| Formula | Symmetry | Case | Functional | Result | experiment |
|---|---|---|---|---|---|
| GaCoF$_{6}$ | R-3 | uniaxial [0001] strain of -1.5% | r2SCAN | net spin moment 0.50 μB/atom | - |
| LaBi2O4Cl | P4/mmm | on the lattice of TmBi2O4Cl | HISS | computed bandgap 2.81 eV | unstrained LaBi2O4Cl (P21/c): band gap = 2.79 eV (powder, optical absorption edge) |
| Pb$_{2}$AlBiO$_{6}$ | Fm-3m | - | SOGGA | volume 12.6 Å³ per atom | - |
| RbAgHgS2 | I-4m2 | - | mBEEF | volume 26.2 Å³ per atom | - |